crystal & symmetry & system & measured & theory & remark & result \\
\hline
SrCaC2O6 & Pmc21 & (001)-oriented surface & - & r2SCAN meta-GGA & - & surface energy 0.60 J m-2 \\
hexagonal GaPtMn & - & - & - & r2SCAN meta-GGA & - & bulk modulus K 150 GPa \\
MgV2O2F6 & P1 & - & - & r²SCAN+U & the magnetic order is undecided & net magnetic moment μ 0.18 Bohr magnetons per atom \\
InBaSb & Pnma & - & - & r²SCAN+rVV10 & - & net magnetic moment μ 0.00 Bohr magnetons per atom \\
Ba2CuIrO6 & I4/m & - & - & r2SCAN meta-GGA & - & V/N 13.3 Å^3/atom \\
B82-AlZr2 & - & - & - & r2SCAN meta-GGA & - & modulus of rigidity 59 GPa; elastic modulus 149 GPa \\
dysprosium niobate & I41/a & - & - & r2SCAN meta-GGA & - & mass per unit volume 7.18 g/cm3; energy relative to competing phases -115 meV/atom \\
V2In2O7 & Fd-3m & - & - & r²SCAN+U & - & mass per unit volume 6.18 g/cm3; energy relative to competing phases 69 meV/atom \\
RuTc & P-6m2 & - & - & r2SCAN meta-GGA & - & modulus of rigidity 189 GPa; elastic modulus 477 GPa \\
BiCoTi & F-43m & - & - & r2SCAN meta-GGA & - & mass per unit volume 9.77 g/cm3; cohesive energy per atom 4.17 eV atom⁻¹ \\
FeO & C2/c & - & FeO (Fm-3m): ordered moment = 4.03 μB (for Fe, for the composition Fe₀.₉₉O, at 8 K, by neutron diffraction, on a powder) & r²SCAN+U+rVV10 & - & maximum atomic magnetic moment μ_max 3.39 μB; μ_0M_s 0.00 T; energetic preference for ferromagnetism over the lowest-lying alternative ordering -51.9 meV per magnetic atom \\
ThLi2N2 & P-3m1 & - & - & HSE06 hybrid DFT & - & calculated VBM–CBM gap 3.28 eV \\